Computed values

Formula & Space group & Case & Method & Result & experiment \\
\hline
Sr & Fm-3m & Ba substituting for Sr, 1 in 27 & DFT-PBEsol & lattice parameter a 5.943 Å; doped-site bond distance d$_{avg}$, averaged over the 12 nearest neighbours 4.220 Å; volumetric strain based on volume per atom 0.222 % & - \\
rock-salt SrSe & Fm-3m & - & DFT-PBEsol & lattice parameter a 6.204 Å; ρ 4.633 g/cm³; mean nearest-neighbour (NN) spacing 3.102 Å; average bond length from Se to its 6 closest atoms 3.102 Å & a = 6.246 Å (rock salt), density 4.54 g/cm³ \\
WS$_3$ & P4/ncc & - & r2SCAN+D3(BJ) & lattice parameter a 5.798 Å; unit cell dimension c 11.38 Å; ρ 4.860 g/cm³; mean nearest-neighbour (NN) spacing 2.188 Å; average layer spacing d$_{avg}$ 5.691 Å & - \\
PtCoO$_2$ & R-3m & - & DFT-PBE & lattice parameter a 2.853 Å; unit cell dimension c 17.91 Å; ρ 11.29 g/cm³; mean nearest-neighbour (NN) spacing 1.938 Å; minimum atomic pair distance r$_{min}$ 1.914 Å & a = 2.823, c = 17.808 Å (delafossite, hexagonal setting, powder XRD) \\
ordered MoS$_{0.5}$Se$_{1.5}$ & P-6m2 & I at the Se position (site 1 of 3), 16.7% I-doped & PBE+D3(BJ) & lattice parameter a 3.263 Å; unit cell dimension c 25.72 Å; doped-site bond distance d$_{avg}$, averaged over the 3 nearest neighbours 2.828 Å; volumetric strain based on volume per atom 3.519 % & - \\
ordered Ga$_{0.5}$Al$_{0.5}$As & Cm & Si at the Ga position (site 2 of 2), 1 of 9 replaced & DFT-r2SCAN & lattice parameter a 6.948 Å; b-axis length 12.05 Å; unit cell dimension c 6.924 Å; doped-site bond distance d$_{avg}$, averaged over the 4 nearest neighbours 2.405 Å; volumetric strain based on volume per atom -0.256 % & - \\
Ge$_2$SiN$_4$ & R3m & Sb at the Ge position (4-fold site), 1 of 8 replaced & DFT-PBEsol & lattice parameter a 5.778 Å; unit cell dimension c 14.13 Å; doped-site bond distance d$_{avg}$, averaged over the 4 nearest neighbours 1.993 Å; volumetric strain based on volume per atom 3.631 % & - \\
ScSbSeTe2 & - & sheet & DFT-r2SCAN & lattice parameter a 4.146 Å; thickness excluding van der Waals radii 6.953 Å & - \\
GaSb & - & Se at the Sb position, 1 of 16 replaced & DFT-PBEsol & lattice parameter a 6.112 Å; doped-site bond distance d$_{avg}$, averaged over the 4 nearest neighbours 2.607 Å; volumetric strain based on volume per atom -0.026 % & - \\
HfTe$_2$ & P-3m1 & - & PBE+D3(BJ) & lattice parameter a 3.883 Å; unit cell dimension c 6.559 Å; ρ 8.408 g/cm³; mean nearest-neighbour (NN) spacing 2.870 Å; average layer spacing d$_{avg}$ 6.559 Å & a = 3.949, c = 6.651 Å (octahedral coordination) \\
ordered Zr$_{0.5}$Ti$_{0.5}$O$_2$ & C2/m & - & DFT-PBEsol & lattice parameter a 12.64 Å; b-axis length 3.853 Å; unit cell dimension c 6.783 Å; ρ 4.256 g/cm³; mean nearest-neighbour (NN) spacing 1.908 Å; lattice parameter β (conventional cell) 106.4 ° & Zr0.5Ti0.5O2 (orthorhombic, Pbcn): density 5.15 g/cm³ (theoretical density from unit cell) \\
Ca$_2$BiNbO$_6$ & Amm2 & Pb at the Ca position, 1 of 8 replaced & DFT-r2SCAN & lattice parameter a 7.490 Å; b-axis length 5.992 Å; unit cell dimension c 9.305 Å; doped-site bond distance d$_{avg}$, averaged over the 5 nearest neighbours 2.584 Å; volumetric strain based on volume per atom -0.646 % & - \\
TaMoSSe3 & P3m1 & - & rev-vdW-DF2 & lattice parameter a 3.343 Å; unit cell dimension c 12.78 Å & - \\
MgO & I4/mmm & F at the O position, doped at 1 in 16, biaxially strained by -1.2% in the (001) plane & DFT-PBE & lattice parameter a 2.967 Å; unit cell dimension c 4.386 Å; doped-site bond distance d$_{avg}$, averaged over the 6 nearest neighbours 2.221 Å; volumetric strain based on volume per atom 2.433 % & - \\
Pb$_3$S$_2$Se & C2/m & Bi at the Pb position (next to 3 S and 3 Se), 16.7% Bi-doped & DFT-PBEsol & lattice parameter a 18.25 Å; b-axis length 4.359 Å; unit cell dimension c 8.187 Å; doped-site bond distance d$_{avg}$, averaged over the 6 nearest neighbours 2.923 Å; volumetric strain based on volume per atom -0.518 % & - \\
ordered Ge$_{1.5}$Si$_{1.5}$N$_4$ & Cc & C at the N position (site 5 of 8), 1 of 16 replaced & DFT-PBEsol & lattice parameter a 8.006 Å; b-axis length 13.87 Å; unit cell dimension c 5.827 Å; doped-site bond distance d$_{avg}$, averaged over the 3 nearest neighbours 1.855 Å; volumetric strain based on volume per atom 1.067 % & - \\
MgSiO3 & P-1 & Li substituting for Mg, 1 in 6 & DFT-PBE & lattice parameter a 2.901 Å; b-axis length 5.662 Å; unit cell dimension c 6.571 Å; doped-site bond distance d$_{avg}$, averaged over the 6 nearest neighbours 2.147 Å; volumetric strain based on volume per atom 0.307 % & - \\
Ca4Sb2Se & P-6m2 & - & DFT-PBEsol & lattice parameter a 4.951 Å; unit cell dimension c 11.20 Å; ρ 3.372 g/cm³; mean nearest-neighbour (NN) spacing 2.958 Å; average bond length from Sb to its 3 closest atoms 2.995 Å & - \\
Hg5In2Te8 & I-4m2 & Ag substituting for Hg (site 1 of 2), 1 in 10 & DFT-PBEsol & lattice parameter a 9.088 Å; unit cell dimension c 12.46 Å; doped-site bond distance d$_{avg}$, averaged over the 4 nearest neighbours 2.721 Å; volumetric strain based on volume per atom -0.839 % & - \\
ordered Sn$_{0.5}$Ge$_{0.5}$S$_2$ & - & two-dimensional crystal & DFT-PBEsol & lattice parameter a 3.519 Å; b-axis length 6.114 Å; mean nearest-neighbour (NN) spacing 2.446 Å; thickness excluding van der Waals radii 2.901 Å; average bond length from S to its 3 closest atoms 2.489 Å & - \\
TiPtNiAl$_3$ & Amm2 & - & DFT-PBEsol & lattice parameter a 3.685 Å; b-axis length 3.880 Å; unit cell dimension c 11.70 Å & - \\
trigonal SrGe$_2$ & - & - & DFT-PBEsol & lattice parameter a 4.121 Å; unit cell dimension c 5.057 Å & a = 4.104, c = 5.165 Å (experimental value quoted from Evers et al.) \\
SrZrIn$_6$ & P4/mmm & - & DFT-r2SCAN & lattice parameter a 4.635 Å; unit cell dimension c 9.289 Å & - \\
VMoN$_2$ & P-6m2 & Sn at the Mo position, 1 of 8 replaced & DFT-PBEsol & lattice parameter a 2.791 Å; unit cell dimension c 11.02 Å; doped-site bond distance d$_{avg}$, averaged over the 6 nearest neighbours 2.298 Å; volumetric strain based on volume per atom 1.994 % & - \\